formula	symmetry	case	method	remark	hole mass (harmonic mean over directions) [m_e]	measured
GaAlCdS4	P2	(2+2) SL	PBEsol	doubtful	1.370	-
MgCdHgTe3	Imm2	-	r²SCAN	-	0.228	-
paraelectric TaLiO3	-	-	r²SCAN	-	1.730	-
NbTaO4F2	P4/mmm	(1+1) SL	PBE	doubtful	1.699	-
SiC	P-6m2	-	LDA	doubtful	0.685	SiC (4H, P63mc): hole mass = 1 m_e (density-of-states)
CdZnSeTe	Pmm2	(1+1) SL	PBEsol	-	0.145	-
Cd2Zn2Se2TeS	P3m1	2 + 2 superlattice	PBE	-	0.221	-
2H-WSe2	-	-	PBE	-	0.835	WSe2 (monolayer, P63/mmc): hole mass = 0.45 m_e (monolayer, temperature dependence of Shubnikov-de Haas oscillation amplitude)
SnTiZrHfO8	C222	(2+2) SL	PBEsol	doubtful	4.275	-
Mg4S2TeSe	R3m	(2+2) SL	PBEsol	-	0.461	-
Zn3S2Se	R3	-	PBEsol	-	0.363	-
SnGeSSe	Pm	-	rev-vdW-DF2	-	0.351	-
Be2IBr3	Cm	-	LDA	-	2.563	-
TiHfPb2N4	Cm	(1+1) SL	PBE	-	0.734	-
BaSrMg4Bi4	P-3m1	1 + 1 superlattice	LDA	-	0.075	-
Sn2Ge2SSe3	Pm	(2+2) SL	LDA	-	0.294	-
GaScCu2O4	P-3m1	(1+1) SL	LDA+U	doubtful	2.193	-
WO3	Pm-3m	-	revPBE	doubtful	1.792	-
B2PSb	R3m	-	LDA	-	0.259	-
Zn2GeSe2S2	P-42m	2 + 2 superlattice	PBE+D3+U	-	0.400	-
InSc2N3	Immm	-	WC	doubtful	0.544	-
ZnMgPI	Pm	(1+1) SL	GLLB-SC	doubtful	0.416	-
Zn2CdMgS4	P3m1	(1+1) SL	LDA	-	0.481	-
Zr2SrBaO6	P4/mmm	-	PBEsol	doubtful	1.230	-
Zn4Se2TeS	Pm	1 + 1 superlattice	WC	-	0.259	-
CsSnClIBr	Pmmm	2 + 2 superlattice	PBEsol	-	0.359	-
Ga4P3As	Amm2	-	PBE	-	0.159	-
K2SeBr6	Fm-3m	-	SCAN	doubtful	1.072	-
H2CaCdO2Cl2	P3m1	(1+1) SL	PBEsol	doubtful	1.722	-
FeScBi2O6	R3	(1+1) SL	PBE	doubtful	3.128	-
NbTaLi2O6	R3	-	PBEsol	-	2.005	-
cristobalite-type BPO4	-	-	PBEsol	doubtful	3.617	-